Calculated properties

1. Mg4OSe3 in R3m: DFT-PBE volume per atom 23.0 Å³/atom
2. alpha-cristobalite SiO2 in P43212: DFT (LDA) computed Eg^dir 5.315 eV; vs experiment: SiO2 (P42/mnm): optical gap = 8.75 eV (single crystal, 290 K, optical absorption threshold)
3. AlB3N2Sb2 in P3m1: DFT-PBEsol density 5.264 g/cm³, mean nearest-neighbour (NN) spacing 1.913 angstrom, unit cell dimension a 3.325 angstrom, c lattice constant 10.91 angstrom, average distance from the Sb site to its 4 nearest neighbors 2.179 angstrom
4. rock-salt ZrN in Fm-3m: AM05 compression modulus 268 GPa; vs experiment: bulk modulus = 248 GPa
5. CoAgCu in Imm2, at 1.5 GPa: DFT-PBEsol unit cell dimension a 2.619 angstrom, lattice constant b 3.576 angstrom, c lattice constant 8.194 angstrom, density 9.967 g/cm³, mean nearest-neighbour (NN) spacing 2.551 angstrom, distance from silver to the closest atom in its first coordination shell 2.619 angstrom
6. Li2NbTaO6 in R-3, R-3 order with 100% unlike pairs: SevenNet-l3i5 (machine-learned potential) modulus of rigidity (Hill average) 32.25 GPa, polycrystalline Young's modulus (Hill) 85.48 GPa, highest zone-center phonon frequency of the computed cell 775.5 cm⁻¹, energy relative to the ordered R3 structure 0.410 meV atom⁻¹, Poisson's ratio νH in the Hill approximation 0.325, vL (polycrystal) 4.772 km s⁻¹
7. InAuSb2 in P3m1, on the lattice of InGaSb2: PBE+SOC (remark: doubtful) Fermi velocity averaged over the Fermi surface 4.156 10⁵ m/s
8. WMoO6 in P4/nmm, at 5 GPa: DFT (r2SCAN) volume change -3.267 %